Computed values

When WVS4 in P-6m2 is calculated with PBE+D3(BJ), the volume is 17.0 Å³/atom.

We ran PET-OMat-S (machine-learned potential) on NbLiO3 in C2/m and found that its volume is 13.0 Å³/atom. Experiment gives NbLiO3 (R3c) a volume of 10.61 Å³/atom (293 K, diffraction).

We ran optB88-vdW on MoW3 in Fm-3m (+2% biaxial strain in the (001) plane) and found that its volume is 16.4 Å³/atom.

When Ge3Si3N8 in P-6 (+2% biaxial strain in the (0001) plane) is calculated with SevenNet-l3i5 (machine-learned potential), the volume is 12.0 Å³/atom.

When MoTiN2 in P-6m2 (+1.2% [1-100] uniaxial strain) is calculated with PET-OMat-S (machine-learned potential), the volume is 9.8 Å³/atom.

We ran r2SCAN on Sc4YN5 in C2/m and found that its volume is 12.1 Å³/atom.

We ran MACE-MPA-0 (machine-learned potential) on orthorhombic tridymite (SiO2) in C222_1 (+0.75% (001) biaxial strain) and found that its volume is 16.0 Å³/atom. When unstrained SiO2 (C2221) is measured, the volume is 15.08 Å³/atom (diffraction).

We ran PBEsol on CoPt2CrO4 in P-1 (+0.8% (010) biaxial strain) and found that its volume is 10.5 Å³/atom.

We ran PET-MAD-S 1.6 (machine-learned potential) on 2H-CaGe2 (+1% (0001) biaxial strain) and found that its volume is 23.8 Å³/atom.

When Nb2W2S5TeSe2 in Pm is calculated with GFN1-xTB (tight binding) (remark: doubtful: it relaxed to a cell whose proportions differ from the given one's by over 8%), the volume is 17.3 Å³/atom.

We ran PBE+D4 on Ag3ClBr2 in P-3m1 and found that its volume is 22.7 Å³/atom.

When GaSbP2 in P-4m2 is calculated with PBEsol, the volume is 24.2 Å³/atom.

We ran LDA on Al3B5N8 in Pmm2 and found that its volume is 9.6 Å³/atom.

We ran LAK on InBAsSb in R3m and found that its volume is 24.4 Å³/atom.

When Ti2NbMoO8 in Pm is calculated with PBE, the volume is 11.2 Å³/atom.

When cubic BaFeO3 in Pm-3m is calculated with r2SCAN, the volume is 12.2 Å³/atom. As measured, BaFeO3 (R3m) has a volume of 13.08 Å³/atom (293 K, diffraction).

We ran MACE-MPA-0 (machine-learned potential) on Cd8Se2Te3S3 in Pm and found that its volume is 30.9 Å³/atom.

When MnRuSr3O7 in I4mm is calculated with PBE+U, the volume is 13.2 Å³/atom.

We ran PET-OMat-S (machine-learned potential) on K3ZnH5 in I4/mcm and found that its volume is 17.8 Å³/atom. In the lab, it shows a volume of 17.83 Å³/atom (diffraction).

We ran r2SCAN on ordered Sc0.5Al0.5N in P3m1 and found that its volume is 12.3 Å³/atom.

We ran SevenNet-l3i5 (machine-learned potential) on Sn2CuAg5 in Pmm2 (+1.5% [100] uniaxial strain) and found that its volume is 18.8 Å³/atom.

When TaWSi2 in P4/mmm is calculated with PBE, the volume is 16.5 Å³/atom.

When ordered YScAl0.5In0.5Sb3 in P2/m is calculated with PBEsol, the volume is 26.4 Å³/atom.

When Li4C2PN3 in Amm2 is calculated with PET-OMAD-S (machine-learned potential), the volume is 14.4 Å³/atom.

We ran rev-vdW-DF2 on Mo2SeS3 in P3m1 (-0.8% biaxial strain in the (0001) plane) and found that its volume is 18.2 Å³/atom.

We ran EAM (force field) on TaCo3 in R-3m (+1.2% biaxial strain in the (0001) plane) and found that its volume is 12.4 Å³/atom. As measured, unstrained TaCo3 (R-3m) has a volume of 12.21 Å³/atom (diffraction).

We ran PET-OMat-S (machine-learned potential) on Al3NiCuIr in P4mm and found that its volume is 13.0 Å³/atom.

We ran PET-OMat-S (machine-learned potential) on Ba2TiSnO6 in P4/mmm (+1.6% biaxial strain in the (100) plane) and found that its volume is 14.2 Å³/atom.

We ran r2SCAN on Ta3HfC4 in C2/m (+1% (100) biaxial strain) and found that its volume is 11.6 Å³/atom.

When 1T-SnSe2 in P-3m1 (+1.5% biaxial strain in the (0001) plane) is calculated with rev-vdW-DF2, the volume is 27.1 Å³/atom. Measurements on unstrained SnSe2 (P-3m1) find a volume of 25.64 Å³/atom (diffraction).

When BiFeSrBaO6 in F-43m is calculated with PBEsol (remark: not the ground state), the volume is 13.7 Å³/atom.

When CsSe2O6 in Fd-3m is calculated with PBE, the volume is 13.7 Å³/atom.